{"compound": "half-Heusler SnAuMg", "system": "at 3 GPa", "method": "DFT (PBEsol)", "volume per atom [A^3/atom]": 21.3, "observed": "SnAuMg (F-43m) at ambient pressure: volume 21.95 Å³/atom (diffraction)"}
{"compound": "monoclinic SnGe5N8", "space_group": "#6", "system": "+2.4% biaxial strain in the (001) plane", "method": "DFT (PBEsol)", "volume per atom [A^3/atom]": 13.4}
{"compound": "hexagonal trisilicon tetranitride", "space_group": "#176", "system": "at 15 GPa, started as P63/m", "method": "DFT (PBEsol)", "volume per atom [A^3/atom]": 9.9, "observed": "Si3N4 (P63/m) at ambient pressure: volume 10.39 Å³/atom (150 K, diffraction)"}
{"compound": "monoclinic GeSiO4", "space_group": "#14", "method": "DFT (r2SCAN)", "volume per atom [A^3/atom]": 7.9}
{"compound": "orthorhombic Hf4CN3", "space_group": "#65", "method": "DFT (PBEsol)", "volume per atom [A^3/atom]": 11.6}
{"compound": "SrTiO3", "space_group": "Amm2", "system": "+1.5% uniaxial strain along [001]", "method": "PET-MAD-S 1.6 (machine-learned potential)", "volume per atom [A^3/atom]": 12.1, "observed": "unstrained SrTiO3 (Pm-3m): volume 11.91 Å³/atom (diffraction)"}
{"compound": "trigonal tellurium", "space_group": "#154", "method": "WC", "volume per atom [A^3/atom]": 31.8, "observed": "volume 33.77 Å³/atom (diffraction)"}
{"compound": "tetragonal NaSb", "space_group": "#123", "method": "PET-MAD-S 1.6 (machine-learned potential)", "volume per atom [A^3/atom]": 25.7, "observed": "NaSb (P21/c): volume 29.80 Å³/atom (diffraction)"}
{"compound": "β-silver mercuric iodide", "system": "+1.2% biaxial strain in the (001) plane", "method": "PET-OMat-S (machine-learned potential)", "volume per atom [A^3/atom]": 40.5, "observed": "unstrained Ag2HgI4 (I-4): volume 36.01 Å³/atom (diffraction)"}
{"compound": "orthorhombic ScBN2", "space_group": "#31", "method": "MACE-MPA-0+D3(BJ) (machine-learned potential)", "volume per atom [A^3/atom]": 8.8}
{"compound": "orthorhombic PbCoH3", "space_group": "#63", "system": "+1.2% biaxial strain in the (010) plane", "method": "r2SCAN+rVV10", "volume per atom [A^3/atom]": 11.3}
{"compound": "trigonal PdPtTe2Se2", "space_group": "#156", "system": "+2% uniaxial strain along [11-20]", "method": "PET-MAD-S 1.6 (machine-learned potential)", "volume per atom [A^3/atom]": 23.4}
{"compound": "tetragonal AlScN2", "space_group": "#141", "method": "MACE-MPA-0 (machine-learned potential)", "volume per atom [A^3/atom]": 10.0}
{"compound": "orthorhombic BiLi2SbS4", "space_group": "#51", "system": "at 1.5 GPa", "method": "DFT (PBEsol)", "volume per atom [A^3/atom]": 20.3}
{"compound": "B2NP", "space_group": "P3m1", "system": "-1% uniaxial strain along [1-100]", "method": "GFN1-xTB (tight binding)", "volume per atom [A^3/atom]": 8.9}
{"compound": "orthorhombic zinc gallium sulfide", "space_group": "#39", "method": "PET-MAD-S 1.6 (machine-learned potential)", "volume per atom [A^3/atom]": 21.0}
{"compound": "tetragonal Cd2SeTe", "space_group": "#115", "method": "PET-OMat-S (machine-learned potential)", "volume per atom [A^3/atom]": 33.0}
{"compound": "Ba3ZnP2S", "space_group": "P4/mmm", "system": "at 1.5 GPa", "method": "PBE+D3(BJ)", "volume per atom [A^3/atom]": 31.4}
{"compound": "CdPbSe2", "space_group": "P4mm", "system": "at 4 GPa", "method": "r2SCAN+rVV10", "volume per atom [A^3/atom]": 24.6}
{"compound": "monoclinic Pd2Pt2GeSi3", "space_group": "#6", "system": "-2% biaxial strain in the (001) plane", "method": "DFT (PBE)", "volume per atom [A^3/atom]": 15.4}
{"compound": "trigonal SnSi5C6", "space_group": "#156", "system": "+0.8% uniaxial strain along [0001]", "method": "MACE-MPA-0+D3(BJ) (machine-learned potential)", "volume per atom [A^3/atom]": 11.3}
{"compound": "Ba3O2Se", "space_group": "I4/mmm", "method": "DFT (PBEsol)", "volume per atom [A^3/atom]": 26.9}
{"compound": "rhombohedral Pb2SeTe", "space_group": "#166", "method": "DFT (PBEsol)", "volume per atom [A^3/atom]": 30.8}
{"compound": "HfSiO4", "space_group": "R-3m", "method": "DFT (PBE)", "volume per atom [A^3/atom]": 22.7, "observed": "HfSiO4 (I41/amd): volume 10.73 Å³/atom (diffraction)"}
{"compound": "hexagonal barium zirconium oxide", "space_group": "#194", "method": "DFT (r2SCAN)", "volume per atom [A^3/atom]": 15.5, "observed": "BaZrO3 (Pm-3m): volume 14.73 Å³/atom (diffraction)"}
{"compound": "rhombohedral Pd4Y3", "space_group": "#148", "system": "at 2 GPa", "method": "DFT-LDA", "volume per atom [A^3/atom]": 19.0}
{"compound": "rhombohedral RbO3Cl", "space_group": "#160", "method": "PET-MAD-S 1.6 (machine-learned potential)", "remark": "doubtful: it relaxed to a cell whose proportions differ from the given one's by over 8%", "volume per atom [A^3/atom]": 17.2, "observed": "volume 17.51 Å³/atom (diffraction)"}
{"compound": "monoclinic HfGe2TiO8", "space_group": "#12", "method": "SevenNet-l3i5 (machine-learned potential)", "volume per atom [A^3/atom]": 10.7}
{"compound": "CuPt-ordered GaInSb2", "space_group": "#160", "system": "at 2 GPa", "method": "DFT-LDA", "volume per atom [A^3/atom]": 30.0}
{"compound": "Ge8S3Se3Te2", "space_group": "Pm", "method": "DFT-LDA", "volume per atom [A^3/atom]": 22.0}
{"compound": "hexagonal WSiC2", "space_group": "#186", "method": "r2SCAN+rVV10+SOC", "volume per atom [A^3/atom]": 11.6}
{"compound": "hexagonal ReVS2Te2", "space_group": "#187", "system": "+2% biaxial strain in the (0001) plane", "method": "PBE+D3(BJ)", "volume per atom [A^3/atom]": 19.3}